Simulation summary

orthorhombic MgYAu₂ [Amm2, #38] was studied in HSE06 hybrid DFT, where its formation energy equals -0.70 eV per atom.

In experiments on C4H6N4O3S2 (P-1), a = 5.318, b = 9.065, c = 9.43 Å (single crystal, single-crystal X-ray diffraction, on the paper's own axes). Within r²SCAN+D3(BJ), triclinic C₄H₆N₄O₃S₂ [P1̄, #2] (at 2 GPa) is found to have a lattice constant a of 5.086 Å, a lattice constant b of 8.545 Å, a lattice constant c of 8.863 Å, a density of 2.046 g/cm³, a mean distance to the nearest neighbour of 1.223 Å and a shortest distance from O to its first shell of neighbours of 1.234 Å.

tetragonal V₅CrFe₄ [P4/mmm, #123] was studied in SevenNet-l3i5 (machine-learned potential), where its formation energy equals -0.19 eV per atom.

stannite-type Cu₂ZnSnS₄ was studied in HSE06 hybrid DFT, where its calculated band gap equals 1.16 eV.

Within HSE12s, monoclinic C₂H₁₂Ga₂N₂ [P2₁/c, #14] (at 0.5 GPa) is found to have a calculated smallest direct gap of 6.086 eV.

Within r2SCAN meta-GGA, theta-Al₂O₃ (+3.6% uniaxial strain along [100]) is found to have a hole mass (harmonic mean over directions) of 4.022 m_e, an energy relative to the unstrained cell of 7.809 meV/atom and a uniaxial stress, positive in tension of 7.736 GPa.

Within DFT (PBEsol), rhombohedral ordered Sn₀.₅Ge₀.₂₅Si₀.₂₅ [R3̄m, #166] is found to have a density of states within about 0.2 eV of the Fermi level of 0.162 states/eV per atom.

As measured, YVO4 (zircon, I41/amd) at ambient pressure has a band gap of 3.8 eV (single crystal, optical absorption and reflectance). Within TPSS, scheelite-type YVO4 [I41/a] (at 6 GPa) is found to have a calculated smallest direct gap of 3.011 eV.